According to DFT (r2SCAN), YPt$_2$Tl (P6$_3$/mmc, no. 194) has a formation energy of -0.83 eV/atom.

At the DFT (r2SCAN) level, NaYb$_4$LuO$_6$ (C2/m, no. 12) shows a net magnetic moment of 0.00 μB/atom.

At the DFT (r2SCAN) level, IrSi (P213) shows a bulk modulus of 271 GPa.

According to DFT (r2SCAN), LuRhAl (Pnma, no. 62) has a density of 9.30 g/cm³, an energy above competing phases of -51 meV/atom, a cohesive energy of 5.44 eV/atom and a states at Fermi level of 0.49 per eV per atom.

At the DFT (PBE) level, Sc$_3$Ti$_2$Ga$_3$ (P6$_3$/mcm, no. 193) shows a formation energy of -0.48 eV/atom.

According to r²SCAN+U, PbMnO$_3$ (P6$_3$mc, no. 186) has a volume of 13.8 Å³/atom.

At the DFT (r2SCAN) level, NaBS2O8 (P222) shows a volume of 11.9 Å³/atom.

At the PBE+U level, Ni$_7$O$_8$ (C2/m, no. 12) (remark: the magnetic order is undecided) shows a net magnetic moment of 0.53 μB/atom.

At the DFT (PBE) level, K$_2$PdBi$_2$ (Cmcm, no. 63) shows a formation energy of -0.30 eV/atom.

According to r²SCAN+rVV10, KCuZnTe$_2$ (I-4m2, no. 119) has a volume of 26.5 Å³/atom.

According to r²SCAN+U, VWF$_6$ (R-3, no. 148) has a computed band gap of 0.54 eV.

According to DFT (r2SCAN), CsSbBr$_6$ (F-43m, no. 216) has a density of 3.74 g/cm³, an energy above competing phases of 13 meV/atom and a cohesive energy of 2.33 eV/atom.

According to DFT (r2SCAN), Pa$_2$N$_2$Po (I4/mmm, no. 139) has a bulk modulus of 86 GPa.

At the DFT (r2SCAN) level, Li2CaRh4Ge2 (I4/mmm) shows a formation energy of -0.48 eV/atom.

According to DFT (r2SCAN), CsKFe$_4$O$_7$ (P6$_3$mc, no. 186) has a formation energy of -1.71 eV/atom.

At the DFT (r2SCAN) level, Ba$_2$AuP (Cmcm, no. 63) shows a net magnetic moment of 0.00 μB/atom.

At the PBEsol+U+V (U and V by linear response) level, β-LiFePO$_4$ shows a largest moment of an atom by PBEsol+U+V of 3.44 μB.

At the optB86b-vdW level, TlTbF$_6$ (Amm2, no. 38) (remark: 4f moments left out) shows a net magnetic moment of 0.00 μB/atom.

At the DFT (r2SCAN) level, Sn (P6/mmm, no. 191) shows a density of 7.16 g/cm³, a cohesive energy of 3.13 eV/atom and a states at Fermi level of 0.47 per eV per atom. In the lab, Sn (I41/amd) shows a density of 7.2984 g/cm³ (293 K) and a cohesive energy of 3.12 eV per atom (heats of formation).

At the DFT (r2SCAN) level, Mg$_2$Mn$_2$NiAs$_3$ (P6$_3$/mmc, no. 194) shows a largest atomic moment of 3.89 μB, a magnetisation of 0.00 T, a size of the spin polarisation at Fermi level of 0.0 % and a lead of parallel spins over the best other order of -304 meV per magnetic atom.

At the r²SCAN+U level, cotunnite-type TiO2 (Pnma) (no spin) shows a volume of 8.8 Å³/atom. In experiments on TiO2 (P42/mnm), the volume is 10.39 Å³/atom (diffraction).

At the DFT (r2SCAN) level, HfS$_3$ (P2$_1$/m, no. 11) shows a formation energy of -1.37 eV/atom.

At the r²SCAN+U level, LaBeFeO$_4$ (P6$_3$, no. 173) shows a computed least direct gap of 3.04 eV.

According to HSEsol, KAu$_3$S$_2$ (P2$_1$3, no. 198) has a computed band gap of 3.60 eV.